Computed values

ScGaN2 (space group C2/m), on the lattice of ScInN2
functional: TPSS
calculated electronic band gap: 0.93 eV

coloradoite (HgTe), at 1 GPa
functional: hybrid DFT (HSE06)
calculated electronic band gap: 0.00 eV
measured: HgTe (F-43m) at ambient pressure: band gap = 0 eV (a semimetal, at an unstated temperature)

Rb₂TeBr₆ (space group No. 225), lattice fixed to that of Rb₂TeCl₆
functional: PBE0@PBE
calculated electronic band gap: 3.01 eV
measured: unstrained Rb2TeBr6 (Fm-3m): band gap = 2.19 eV (experimental optical value tabulated in a review)

YScAlN3 (space group Amm2)
functional: LAK
calculated electronic band gap: 1.02 eV

ordered In₀.₅Ga₀.₅Te, 2D form
functional: PBE0@PBE
calculated electronic band gap: 2.67 eV

LiAuCuTl (space group No. 216)
functional: DFT (PBE)
calculated electronic band gap: 0.00 eV

K₄CdAs₂ (space group No. 166)
functional: DFT (PBE)
calculated electronic band gap: 0.62 eV

galena (PbS)
functional: DFT (r2SCAN)
calculated electronic band gap: 0.67 eV
measured: band gap = 0.41 eV (direct)

Y3C2Br (space group P-3m1), +1.5% biaxial strain in the (0001) plane
functional: optB88-vdW
calculated electronic band gap: 0.33 eV

beta-BiI, C2/m configuration 1 prior to optimization
functional: HSE06@PBE
calculated electronic band gap: 1.00 eV
measured: band gap = 0.09 eV (ARPES)

Al3P2As (space group P3m1), -1% uniaxial strain along [0001]
functional: HSE06@PBE
calculated electronic band gap: 2.06 eV

B₄AlSbAs₄ (space group No. 8), strained +4.5% in shear between [010] and [001]
functional: HSE06@PBE
calculated electronic band gap: 1.08 eV